Simulation summary

Compound; Symmetry; Case; Method; Remark; Result; expt.
BaTiS3; Cc; -; r2SCANh; -; volume 23.7 Å³ per atom; BaTiS3 (P63/mmc): volume 22.92 Å³/atom (diffraction)
Cs₂F₆KSc; No. 225; -; r2SCAN meta-GGA; -; "shear elastic modulus 19 GPa; Young's modulus E 49 GPa"; -
Co₄GaNi₈Zn₃; No. 123; -; r2SCAN meta-GGA; -; ΔEf -0.08 eV atom⁻¹; -
Co2Al; Pnma; -; r2SCAN meta-GGA; -; net magnetization 1.00 μB per atom; -
B₃Nb₂Rh₂; No. 63; -; r2SCAN meta-GGA; -; volume 11.3 Å³ per atom; -
GeMnO₄Zn; No. 62; -; r2SCAN+U; -; volume 11.8 Å³ per atom; -
LuMn₄Si₃; No. 63; -; r2SCAN meta-GGA; -; bulk elastic modulus 106 GPa; -
La2TiAu4O2; Cmcm; -; r2SCAN meta-GGA; -; ΔEf -1.72 eV atom⁻¹; -
(011) O₃PRb surface; No. 71; -; r2SCAN meta-GGA; perhaps lowered by a distortion; surface energy γ 0.09 J/m²; -
CrFe₅Li₆Ni₃O₁₅; No. 2; -; r2SCAN+U; -; net magnetization 1.07 μB per atom; -
Ca₂MgO₃; No. 31; -; r2SCAN meta-GGA; -; volume 13.1 Å³ per atom; -
Li5MgNi2ScIrO10; C2; -; r2SCAN meta-GGA; -; ΔEf -1.99 eV atom⁻¹; -
Mo3BN5; Cm; -; r2SCAN meta-GGA; -; "max. atomic moment 0.60 μB; spontaneous magnetization 0.03 T; abs(P(EF)) 53 %; energetic preference for ferromagnetism over the lowest-lying alternative ordering -11 meV per magnetic atom"; -
O₂V; No. 14; -; r2SCAN meta-GGA; -; "max. atomic moment 0.80 μB; spontaneous magnetization 0.35 T; energetic preference for ferromagnetism over the lowest-lying alternative ordering 16 meV per magnetic atom"; -
(102) S surface; No. 58; -; r2SCAN+rVV10; -; surface energy γ 0.14 J/m²; -
CIn; No. 147; -; r2SCAN+rVV10; -; net magnetization 0.00 μB per atom; -
KOsBeH7; P-1; -; r2SCAN meta-GGA; -; volume 11.2 Å³ per atom; -
MoO₆PdRu; No. 2; -; r2SCAN meta-GGA; the magnetic order is undecided; "max. atomic moment 1.00 μB; spontaneous magnetization 0.23 T; abs(P(EF)) 78 %; energetic preference for ferromagnetism over the lowest-lying alternative ordering 1 meV per magnetic atom"; -
Y3ScP4; C2/m; -; r2SCAN meta-GGA; -; ΔEf -1.81 eV atom⁻¹; -
As₂Mn₂Sr; No. 62; -; r2SCAN meta-GGA; -; "shear elastic modulus 31 GPa; Young's modulus E 79 GPa"; -
N₄TaTbTi; No. 61; -; r2SCAN meta-GGA; -; ΔEf -1.65 eV atom⁻¹; -
O₈Ru₃; No. 14; double counting: following, bands: r2scan, kelvin: 600; r2SCAN+DMFT at 600 K, paramagnetic; -; "PM-state E_gap (DMFT) 0.0 eV; ratio of the DMFT effective mass to the band mass 1.27; γ_DMFT per f.u. 19.8 mJ/(mol K²); largest dynamically screened local magnetic moment along a single axis in the paramagnetic phase (DMFT) 0.33 μB; largest DMFT instantaneous local moment m_inst along the spin quantisation axis 1.70 μB"; -
Y8MnFe4Sc2GaO24; P21/c; -; r2SCAN meta-GGA; -; "shear elastic modulus 88 GPa; Young's modulus E 227 GPa"; -
Zr2SBr2; R-3m; (0001) surface; r2SCAN+D4; -; electron work function 3.65 eV; -
LaGa3O3; Pc; -; r2SCAN meta-GGA; -; "ρ 6.65 g cm⁻³; ΔE vs. competing phases 70 meV/atom; cohesive energy Ec 5.04 eV atom⁻¹; Fermi-level density of states 0.09 per eV per atom"; -
C₄F₁₂P₂; No. 2; -; r2SCAN+rVV10; -; magnitude of the lattice energy 80.6 kJ mol⁻¹; -
CCrMg; No. 57; -; r2SCAN meta-GGA; -; ΔEf 0.15 eV atom⁻¹; -
Cs3CaInSn3; Pnma; -; HSE06 hybrid DFT; -; calculated band-gap energy 1.20 eV; -
Ga₂O₆Ru; No. 14; -; r2SCAN meta-GGA; -; ΔEf -1.50 eV atom⁻¹; -
C₃CrMo₃; No. 25; -; r2SCAN meta-GGA; -; "max. atomic moment 2.25 μB; spontaneous magnetization 0.01 T; abs(P(EF)) 8 %"; -
SiO2; I-42d; -; an optimally tuned hybrid (PBE-based); -; "excess of the minimum direct energy gap over Eg as predicted by the optimally tuned hybrid 0.00 eV; SR exact-exchange weight from optimal tuning 39.8 %; second central moment of the Wannier function used in the tuning procedure 1.26 Å²"; -
FeMoO₄; No. 2; -; r2SCAN+U; -; calculated band-gap energy 0.89 eV; -